Simulation summary

quartz (silicon dioxide) in No. 152; DFT (r2SCAN); modulus of rigidity (G): 44 GPa; elastic modulus: 96 GPa [expt.: shear modulus 45 GPa (quartz, isotropic polycrystalline average), Young's modulus 95.6 GPa (single crystal, Hill average of measured single-crystal constants)]
Ni3VTe4 in No. 215; DFT (r2SCAN); total magnetic moment per atom: 0.30 Bohr magnetons per atom
Ruddlesden-Popper strontium orthotitanate in No. 139; G0W0 with the Bethe-Salpeter equation (from r2SCAN); lowest direct excitonic transition energy from G₀W₀ and the Bethe–Salpeter equation: 3.87 eV; computed excitonic binding energy entering the optical bandgap: 0.43 eV
SrIr2P2 in No. 154; DFT (r2SCAN); computed band gap: 0.38 eV
Sc6Ni2Ru in No. 71; DFT (r2SCAN); modulus of rigidity (G): 32 GPa; elastic modulus: 86 GPa
Fe5CoGa2 in No. 55; DFT (r2SCAN) (remark: the crystal is unstable); negative of the reaction energy (−ΔEr) with solid S: 1.843 eV per S atom
calcium tungsten oxide (CaWO4) in No. 88; r2SCAN+U; V/N: 13.0 Å^3/atom [expt.: volume 13.03 Å³/atom (diffraction)]
P3N3Br3F3 in No. 36; diffusion Monte Carlo on cohesion (with LDA's fixed nodes, against r2SCAN+rVV10); cohesive energy correction ΔE_coh from diffusion quantum Monte Carlo: -0.11 eV/atom
Fe2Co3Ge in No. 164; DFT (r2SCAN); modulus of rigidity (G): 108 GPa; elastic modulus: 274 GPa
Li4CaSb2 in No. 166; the RPA on the bulk modulus (on r2SCAN's orbitals); random phase approximation (RPA) bulk modulus B: 36.2 GPa
Rb2NaScF6 in No. 225; DFT (r2SCAN); total magnetic moment per atom: 0.00 Bohr magnetons per atom
SrZrNi2As2 in P-3m1; the RPA on the bulk modulus (on r2SCAN's orbitals); random phase approximation (RPA) bulk modulus B: 100.9 GPa
Rb4OBr2 in No. 139; r2SCAN+rVV10; formation energy: -1.62 eV/atom
CaCo2Si2 in No. 139; r2SCAN, Reuss's bound at 300 K; r2SCAN Reuss-averaged bulk modulus at 300 K: 109.7 GPa
Ho2Th in R-3m, (01-15) surface; DFT (r2SCAN); electron work function: 3.33 eV
CdAl4Sb4S in No. 160; r2SCAN+rVV10; bulk modulus B: 57 GPa
Na3TlF6 in No. 14; hybrid DFT (HSE06); computed band gap: 5.56 eV
InSb3Se6 in No. 11; r2SCAN+rVV10; V/N: 27.9 Å^3/atom
Cs2LiAlF6 in No. 164; AFQMC on the volume (with the RPA's size correction and r2SCAN's curve); bulk modulus from auxiliary-field quantum Monte Carlo: 29 GPa; AFQMC atomic volume: 16.24 Å^3/atom
GdHfF7 in P21; r2SCAN+rVV10; V/N: 15.4 Å^3/atom
TiSn2 in No. 70; DFT (r2SCAN); total magnetic moment per atom: 0.00 Bohr magnetons per atom
Sr2CdAs2 in No. 36; HSE06+D3; formation energy: -1.12 eV/atom
LiYS2 in No. 166; r2SCAN+rVV10; total magnetic moment per atom: 0.00 Bohr magnetons per atom
BiAlTeO6 in P312; DFT (r2SCAN); bulk modulus B: 156 GPa
Zr4Zn2O in No. 12; DFT (r2SCAN); formation energy: -1.02 eV/atom
β-nickel dihydroxide; derived from the RPA on the spins' coupling (on r2SCAN+U's orbitals) (remark: too small to rank the orders); EFM − E_AFM for the lowest antiparallel configuration (RPA): 0.9 meV per magnetic atom
Ca6MoO8 in No. 225; r2SCAN+rVV10; computed band gap: 0.44 eV
wolframite-type ScTaO4 in P2/c; the RPA on a reaction (on r2SCAN's orbitals); V_avg (RPA, vs. Li, lower cutoff 0.05 V): 0.94 V
cubic perovskite BaMoO3, double counting: following, bands: r2scan, kelvin: 600; r2SCAN+DMFT at 600 K, paramagnetic; paramagnetic DMFT band gap: 0.0 eV
hexagonal zinc telluride in No. 186; AFQMC on the volume (with the RPA's size correction); bulk modulus from auxiliary-field quantum Monte Carlo: 52.3 GPa; AFQMC atomic volume: 28.38 Å^3/atom; AFQMC volume correction: -0.7 % [expt.: volume 27.59 Å³/atom (diffraction); ZnTe (zincblende, F-43m): bulk modulus 51 GPa]
wurtzite lanthanum nitride; r2SCAN+rVV10; modulus of rigidity (G): 20 GPa; elastic modulus: 57 GPa
CsSbO2 in No. 15, (110) facet; DFT (r2SCAN); surface energy: 0.21 J m⁻²